First-principles data

compound  space group  system  measured  method  remark  phonon-limited resistivity at 300 K [μΩ cm]
Mo₆RhAl  #200  -  -  DFT-r2SCAN  -  86.1
ZnMoPt₆  #123  on the lattice of MgMoPt6  -  DFT-r2SCAN  -  33.1
ordered Ta₀.₅Nb₀.₅Mo₂  #164  -  -  DFT-r2SCAN  -  4.9
Cu  -  +3.6% shear strain between [001] and [110]  unstrained Cu (Fm-3m): resistivity = 1.67 μΩ cm (293 K, bulk)  DFT-r2SCAN  -  1.7
BaPd₂Cu₃  #191  on the lattice of BaNi2Cu3  -  DFT-PBEsol  -  10.2
Ti₃InB  #221  -  -  DFT-r2SCAN  -  52.6
CaRhAl₄Si₂  #123  on the lattice of SrRhAl4Si2  -  DFT-r2SCAN  -  29.1
AlB2-type TiB₂  #191  -  resistivity = 6.6 μΩ cm (single crystal, 298 K, four-point ac impedance)  DFT-PBEsol  -  6.4
Sc2HfPd  P4/mmm  on the lattice of Sc2HfCu  -  DFT-PBEsol  -  37.7
PtAl3  P-3m1  on the lattice of CuAl3  -  DFT-r2SCAN  -  7.2
SrHf2Pt2  I4/mmm  -  -  DFT-r2SCAN  -  23.9
IrNi  Pmmn  on the lattice of IrRh  -  DFT-r2SCAN  -  20.2
Sr₂Pt₃Sn  #166  on the lattice of Sr2Rh3Sn  -  DFT-PBEsol  -  17.9
W4TiC5  Amm2  -  -  DFT-r2SCAN  -  66.8
Ti₂ZrZn₃  #123  on the lattice of Ti2NbZn3  -  DFT-PBEsol  doubtful  19.6
ZnTi  #129  -  -  DFT-PBEsol  -  30.9